Benchmark for PrVGe3 (P63/mmc)

Lattice constant c. Calculations give 5.645 Å with GGA-PBE. Measurements give 5.657 Å (polycrystal, powder X-ray diffraction).

Lattice constant a. Calculations give 6.287 Å with GGA-PBE. Measurements give 6.229 Å (polycrystal, powder X-ray diffraction).